Calculated properties

[PBE] antifluorite rubidium selenide: computed smallest valence-to-conduction band gap at the same k-point = 2.260 eV
[r²SCAN] 3R-CaSi2 (space group R-3m): formation energy per atom = -0.43 eV/atom; vs expt.: CaSi2 (C12, R-3m): formation enthalpy = -151 kJ/mol (298 K)
[PBEsol] TiSiC2 (space group P-4m2), -3% biaxial strain in the (110) plane, other dimensions held: average nearest-neighbour interatomic distance = 1.899 Å, shortest Si–X distance (X in the first shell) = 1.859 Å, longest Si bond length in the first coordination shell = 1.883 Å
[PBEsol] lutetium niobate (space group I41/amd): directionally averaged long-wavelength refractive index = 2.051, birefringence Δn (ne − no) = 0.153
[PBEsol] B1 magnesium sulphide: lattice parameter a = 5.178 Å, ρ = 2.697 g/cm3, average nearest-neighbour interatomic distance = 2.589 Å; vs expt.: a = 5.2 Å (cubic, 298 K), density = 2.68 g/cm³ (cubic, theoretical density)
[SevenNet-0 (machine-learned potential)] ordered Mg0.5Zn0.5O (space group R-3m): formation energy per atom = -2.04 eV/atom
[revPBE] ScCuS2 (space group P3m1): computed smallest valence-to-conduction band gap at the same k-point = 1.544 eV; vs expt.: smallest direct gap = 2.3 eV (optical absorption)
[PBE] TaWC (space group P3m1): average DOS within approximately ±0.2 eV of the Fermi level = 0.337 states/eV per atom, ⟨vF⟩ = 6.583 10⁵ m/s, free-carrier plasma energy averaged over all directions = 5.631 eV, in-plane Drude plasma frequency = 5.411 eV, ħω_p,c = 6.047 eV, ρ0λ averaged over transport directions = 11.14 10⁻¹⁶ Ω m²
[PBE] TaNi3 (space group I4/mmm), lattice fixed to that of TaGa3: average DOS within approximately ±0.2 eV of the Fermi level = 0.537 states/eV per atom, ⟨vF⟩ = 3.465 10⁵ m/s, largest atomic spin magnetic moment = 0.000 μB
[PBEsol] Cs3Br2Cl (space group P-3m1): volume = 36.9 A^3/atom
[PBEsol] AuCu3-type YIn3, +1% equibiaxial strain in (001), other strain components zero: in-plane ρλ product = 11.47 10⁻¹⁶ Ω m², ρλ along the c-axis = 10.16 10⁻¹⁶ Ω m², total energy per atom referenced to zero strain = 2.239 meV per atom, half-trace of the in-plane stress tensor (compression negative) = 1.472 GPa
[PBEsol] InAl2N3 (space group P-3m1): lowest zone-center optical phonon frequency (negative if imaginary) = 154.8 cm-1, lattice thermal conductivity perpendicular to the c axis at room temperature = 15.11 W/(m K)
[PBEsol] ordered Hg0.5Zn0.5S0.5Se0.5 (space group R3m): bulk modulus K = 60 GPa
[PET-OMAD-S (machine-learned potential)] NaSbTe2 (space group R-3m): volume = 31.1 A^3/atom
[revPBE] Sn (space group Fm-3m): computed VBM–CBM gap = 0.00 eV; vs expt.: Sn (α, Fd-3m): band gap = 0.0 eV (0 K)
[PBE] ScInGaN3 (space group P3m1): computed smallest valence-to-conduction band gap at the same k-point = 1.811 eV
[PBEsol] B2 MgLa (space group Pm-3m), -1% uniaxial strain along [001] (remark: without LO-TO splitting): top zone-centre optical mode = 205 cm-1
[LDA] Mg6Sb3As (space group Cm): formation energy per atom = -0.45 eV/atom
[PBEsol] NiAs-type titanium arsenide: ρ = 5.968 g/cm3, average nearest-neighbour interatomic distance = 2.576 Å, lattice parameter a = 3.602 Å, lattice parameter c = 6.081 Å, average Ti-site bond length (8 nearest neighbors) = 2.692 Å; vs expt.: a = 3.64, c = 6.15 Å (β, NiAs type)
[PBEsol] rock-salt barium telluride (space group Fm-3m), under biaxial strain of -1% in the (001) plane: ρ = 5.342 g/cm3, average nearest-neighbour interatomic distance = 3.439 Å, shortest Ba–X distance (X in the first shell) = 3.439 Å, longest Ba bond length in the first coordination shell = 3.482 Å, perpendicular strain ε⊥ along the (001) normal = 0.221 %; vs expt.: unstrained BaTe (Fm-3m): density = 5.13 g/cm³ (298 K)
[PET-OMAD-S (machine-learned potential)] AlB2-type tantalum diboride (space group P6/mmm): elastic modulus C44 = 222.1 GPa, max. Γ phonon freq. (computed cell) = 787.3 cm-1, Poisson's ratio from the Hill-averaged bulk and shear moduli = 0.223, aggregate compressional wave velocity VP = 6.413 km/s, transverse acoustic velocity vT in polycrystalline form = 3.828 km/s, Debye temperature ΘD from the average sound velocity = 605.6 K; vs expt.: Debye temperature = 545 K
[rev-vdW-DF2] Ga2AlBN4 (space group P-42m), under biaxial strain of +2.25% in the (001) plane: computed VBM–CBM gap = 2.76 eV
[PET-OMAD-S (machine-learned potential)] alpha-tantalum hemicarbide (space group P-3m1), at 9 GPa: Voigt–Reuss–Hill shear modulus = 122.9 GPa, Young's modulus (Voigt–Reuss–Hill average) = 320.7 GPa, elastic modulus C11 = 484.7 GPa, elastic modulus C12 = 143.4 GPa, elastic modulus C13 = 180.7 GPa, elastic modulus C33 = 484.5 GPa
[PBEsol] NbZrRuC (space group P-6m2) (remark: without LO-TO splitting): top zone-centre optical mode = 597 cm-1
[LDA] HfSiC2 (space group P3m1): CBM effective mass = 0.32 mₑ
[r²SCAN] In2AlN3 (space group I-4m2), uniaxial [001] strain of +1.2%: computed VBM–CBM gap = 0.86 eV
[PET-OMAD-S (machine-learned potential)] chalcopyrite lithium indium telluride: formation energy per atom = -0.58 eV/atom
[PBE+D3(BJ)] sellaite (magnesium fluoride), uniaxial [001] strain of -1%: directionally averaged hole effective mass (harmonic mean) = 2.994 mₑ, total energy per atom referenced to zero strain = 0.701 meV per atom, σ (uniaxial, tension positive) = -1.683 GPa
[SevenNet-l3i5 (machine-learned potential)] Ca3BN3 (space group P4/mmm) (remark: without LO-TO splitting): top zone-centre optical mode = 1725 cm-1
[LDA] LiBGeSe4 (space group I-4): directionally averaged hole effective mass (harmonic mean) = 1.013 mₑ
[SCAN] antifluorite magnesium plumbide: average DOS within approximately ±0.2 eV of the Fermi level = 0.094 states/eV per atom
[r2SCAN+D3(BJ)] SrGaSiH (space group P3m1), under biaxial strain of +1% in the (0001) plane: CBM effective mass = 0.28 mₑ